| crystal | symmetry | case | method | remark | result | observed |
|---|---|---|---|---|---|---|
| C₆H₁₄CuN₄O₁₂ | P1̄, triclinic | - | r²SCAN+D3(BJ) | - | total magnetic moment per atom 0.0 Bohr magnetons per atom | - |
| InB6As3Sb4 | R3m | - | MACE-MPA-0 (machine-learned potential) | without LO-TO splitting | ω_max(Γ) 524 cm⁻¹ | - |
| C₁₂H₁₀CuN₁₂ | P1̄, triclinic | biaxial ε∥ = +1.5%, (001) plane | r²SCAN+D3(BJ) | - | atomic volume 11 A^3/atom | unstrained C12H10CuN12 (P-1): volume = 10.92 Å³/atom (293 K, diffraction) |
| WSnS₂Se₂ | P3̄m1, trigonal | - | rev-vdW-DF2 | - | crystal density 6.676 g/cc; mean nearest-neighbour (NN) spacing 2.571 angstrom; a-axis length 3.536 angstrom; c 12.05 angstrom; average distance from the W site to its 6 nearest neighbors 2.585 angstrom | - |
| Nb₂SiSTe | P3m1, trigonal | - | rev-vdW-DF2 | - | E_f -0.6 eV atom⁻¹ | - |
| Ag2CdGeTe4 | I-42m | -4.5% uniaxial strain along [100] | PET-OMAD-S (machine-learned potential) | - | atomic volume 31 A^3/atom | - |
| ordered Be₂ZnSe₂.₅Te₀.₅ | P3m1, trigonal | biaxial ε∥ = +0.5%, (0001) plane | HSE06 | - | a-axis length 3.835 angstrom; c 18.89 angstrom; crystal density 4.755 g/cc; mean nearest-neighbour (NN) spacing 2.288 angstrom; minimum first-shell distance around Te 2.388 angstrom; longest Te–neighbour distance in the first coordination sphere 2.630 angstrom | - |
| RuNi8 | I4/mmm | - | MACE-MPA-0 (machine-learned potential) | - | E_f 0.0 eV atom⁻¹ | - |